| Crystal | Space group | System | Functional | Remark | Result | experimental value |
|---|---|---|---|---|---|---|
| ordered InSb0.25As0.75 | Pmm2, no. 25 | - | PET-MAD-S 1.6 (machine-learned potential) | - | volume 29.9 Å³ per atom | - |
| 15R-ZnS | R3m | - | GGA-PBEsol | - | density 4.210 g/cm³; mean distance to the nearest neighbour 2.319 Å; lattice constant a 3.785 Å; lattice constant c 46.45 Å; shortest distance from Zn to another atom 2.318 Å | a = 3.82, c = 46.8 Å (15R, hexagonal axes); ZnS (wurtzite 2H, P63mc): density = 4.09 g/cm³ (X-ray density) |
| wurtzite MgO | - | - | SCAN | - | volume 11.7 Å³ per atom | MgO (Fm-3m): volume = 9.34 Å³/atom (diffraction) |
| TiWN2 | P-6m2, no. 187 | at a pressure of 2 GPa | GGA-PBE | - | density of states within about 0.2 eV of the Fermi level 0.459 states/eV per atom; mean Fermi velocity 2.478 10⁵ m/s | - |
| LaThRu6B4 | P6/mmm, no. 191 | ε_biax = -3% in the (10-10) plane | r²SCAN | - | density of states within about 0.4 eV of the Fermi level 0.651 states/eV per atom; energy relative to the unstrained cell 31.91 meV/atom; mean in-plane stress, positive in tension -13.16 GPa | - |
| BiIn2GaS6 | R3, no. 146 | - | SevenNet-0 (machine-learned potential) | - | lowest optical phonon at the zone centre (negative if imaginary) 41.97 cm⁻¹ | - |
| ordered Hf0.25Zr0.5Ti0.25O2 | I-42m, no. 121 | uniaxial strain ε = +0.5% along [110] | r²SCAN | - | lattice constant a 5.030 Å; lattice constant c 10.40 Å; density 6.771 g/cm³; mean distance to the nearest neighbour 1.981 Å; shortest distance from Ti to its first shell of neighbours 1.851 Å; longest distance from Ti to its first shell of neighbours 1.863 Å | - |
| L10 CoPt | P4/mmm, no. 123 | without spin polarization | GGA-PBEsol | - | volume 12.6 Å³ per atom | CoPt (P4/mmm): volume = 13.34 Å³/atom (diffraction) |
| AgAu3S2 | C2/m, no. 12 | - | PET-OMAD-S (machine-learned potential) | - | volume 21.0 Å³ per atom | - |
| tetragonal GeO2 | - | Pnnm before geometry optimization | PBE+D3 | - | calculated smallest direct gap 1.384 eV | band gap = 4.68 eV (rutile) |
| cubic perovskite CaFeO3 | - | - | SevenNet-0 (machine-learned potential) | - | volume 11.3 Å³ per atom | - |
| NaSrIn3P4 | P-43m, no. 215 | - | r²SCAN+D3(BJ) | - | hole mass (harmonic mean over directions) 0.297 m_e | - |
| TaWRu2 | Pmmm, no. 47 | - | MACE-MPA-0 (machine-learned potential) | - | shear modulus (Hill average) 75.50 GPa; Young's modulus (Hill average) 205.2 GPa; Poisson's ratio (Hill average) 0.359; longitudinal speed of sound in a polycrystal 4.764 km/s; transverse speed of sound in a polycrystal 2.235 km/s; elastic Debye temperature 299.9 K | - |
| TlPI4 | Cmmm, no. 65 | - | PET-OMAD-S (machine-learned potential) | without LO-TO splitting | top optical phonon 257 cm⁻¹ | - |
| GeSe | - | 2D form, -1% in-plane uniaxial strain perpendicular to the shortest lattice vector | GGA-PBEsol | - | energy relative to the unstrained cell 0.418 meV/atom; uniaxial stress, positive in tension -0.264 N/m | - |
| ordered AuGa1.5Al0.5P3 | Cm, no. 8 | - | PET-OMat-S (machine-learned potential) | - | energy of formation -0.19 eV per atom | - |